First-principles data

crystal & space group & system & functional & result & lab value \\
\hline
Pd6Pt2Ag & Immm & - & SevenNet-l3i5 (machine-learned potential) & modulus of rigidity (Hill average) 48.83 GPa; modulus of elasticity (Hill average) 134.0 GPa; highest Γ-point phonon frequency of the simulation cell 173.1 cm⁻¹; formation energy referenced to the I4/mmm phases of Pt$_8$Ag and Pd$_8$Ag -21.49 meV/atom; polycrystalline Poisson's ratio ν (Hill average) 0.372; polycrystalline longitudinal elastic wave velocity v$_l$ 4.243 km/s & - \\
In4BAs3Sb2 & Cm & - & HSEsol+SOC & calculated bandgap 0.28 eV & - \\
RhCo$_2$Sn & P4/mmm, no. 123 & - & HSE06 hybrid DFT & calculated bandgap 0.00 eV & - \\
ceria (cerium(IV) oxide) & - & sheared by +3% between the [001] and [110] axes & r2SCAN meta-GGA & frequency of the lowest Γ-point optical mode (negative values denote imaginary frequencies) 261.1 cm⁻¹; average ε$_∞$ 6.918; direction-averaged n(0) 2.630 & unstrained CeO2 (Fm-3m): electronic permittivity = 5.31 (single crystal, transmissivity and reflectivity); unstrained CeO2 (cubic, Fm-3m): refractive index = 2.2 (at 5000 nm) \\
LaNaOS & P4/nmm & - & SevenNet-l3i5 (machine-learned potential) & modulus of rigidity (Hill average) 29.62 GPa; modulus of elasticity (Hill average) 76.84 GPa; elastic modulus C$_{11}$ 122.2 GPa; elastic modulus C$_{12}$ 39.29 GPa; elastic modulus C$_{13}$ 36.76 GPa; elastic modulus C$_{33}$ 100.7 GPa & - \\
IrPt$_4$ & I4/m, no. 87 & +1% strain applied along the [110] axis & HSE06 hybrid DFT & frequency of the lowest Γ-point optical mode (negative values denote imaginary frequencies) 81.00 cm⁻¹ & - \\
ordered In$_{0.4}$Al$_{0.6}$As$_{0.8}$Sb$_{0.2}$ & R3m, no. 160 & constrained to the In$_2$Al$_3$P$_4$Sb lattice & TASK & calculated bandgap 1.75 eV & - \\
NbW$_5$Mo$_2$ & I4/mmm, no. 139 & - & DFT-LDA & calculated bandgap 0.00 eV & - \\